| Compound | Space group | Case | Functional | Result | expt. |
|---|---|---|---|---|---|
| C6H5ClN2 | P-1, triclinic | pressurized to 2 GPa | r2SCAN+D3(BJ) | cell length a 6.011 Å; unit cell dimension b 6.991 Å; c lattice constant 7.955 Å; theoretical density 1.650 g/cc; mean NN distance 1.168 Å; minimum first-shell coordination distance d_min of N 1.062 Å | C6H5ClN2 (P-1): a = 6.617, b = 7.655, c = 8.35 Å (single crystal, 123 K, single-crystal X-ray diffraction, on the paper's own axes) |
| A15 AuV3 | - | - | PBEsol | average volume per atom 13.9 Å^3/atom | AuV3 (Pm-3m): volume 15.57 Å³/atom (diffraction) |
| Ta2CrGe3C6 | P3m1 | - | HSE06 | net magnetization 0.23 μB per atom | - |
| ZnCd6S2Se5 | R3m, rhombohedral | (0001) biaxial strain, ε = -1.2% | r2SCAN | cell length a 4.184 Å; c lattice constant 73.75 Å; theoretical density 5.341 g/cc; mean NN distance 2.556 Å; minimum first-shell coordination distance d_min of Se 2.444 Å; first-shell Se bond distance (max.) 2.650 Å | - |
| Mn3Ni | I4/mmm | - | PET-OMat-S (machine-learned potential) | average volume per atom 11.3 Å^3/atom | - |
| PtZrO4 | I4_1md, tetragonal | - | PBEsol | hole effective mass (harmonic mean over directions) 1.502 m_0; shear modulus (VRH average) 74.32 GPa; Hill Young's modulus EH 201.2 GPa; elastic stiffness coefficient c11 429.9 GPa; elastic stiffness coefficient c12 26.55 GPa | - |
| AgPt2CoAl4 | Cmmm | - | PBEsol | electronic DOS in a window of about ±0.2 eV centered on the Fermi energy 0.365 states/eV per atom; shear modulus (VRH average) 47.68 GPa; Hill Young's modulus EH 131.0 GPa; Hill-averaged Poisson ratio 0.374; speed of sound (longitudinal, polycrystalline) 4.890 km/s; polycrystalline transverse sound velocity 2.194 km/s | - |
| CaHg2Ge | Fm-3m, cubic | - | r2SCAN | average volume per atom 23.2 Å^3/atom | - |